Computed values

At the mBEEF level, SrCa₂As₂ (space group #164) shows a volume of 31 Å³ per atom.
According to LDA, 3R-TaS2 (space group R3m) (-2% uniaxial strain along [0001]) has a volume of 18 Å³ per atom. Measurements on unstrained TaS2 (Fmm2) find a volume of 35.06 Å³/atom (diffraction).
At the optB86b-vdW level, ScAl₃AsS₃ (space group #71) shows a density of states within about 0.4 eV of the Fermi level of 0.514 states/eV per atom.
At the r2SCAN level, Mn₄Al₄Si₃Ge (space group #107) shows a volume of 14 Å³ per atom.
At the PBEsol level, Rb₂NaRhI₂Br₄ (space group #12) shows a volume of 34 Å³ per atom.
According to AM05, BaCuIn5 (space group P4/mmm) has a volume of 26 Å³ per atom.
At the r2SCAN+rVV10 level, ScMoV4 (space group F-43m) (on the lattice of ScMoCr4) shows a theoretical band gap of 0.0 eV.
According to r2SCAN, TaRu₂Ag (space group #119) has a density of states within about 0.2 eV of the Fermi level of 1.132 states/eV per atom, a mean Fermi velocity of 2.425 10⁵ m/s, a Drude plasma energy (mean over directions) of 3.982 eV, a Drude plasma energy (in the basal plane) of 4.135 eV, a Drude plasma energy (along c) of 3.658 eV and a resistivity times mean free path, ρλ (mean over directions) of 10.38 10⁻¹⁶ Ω m².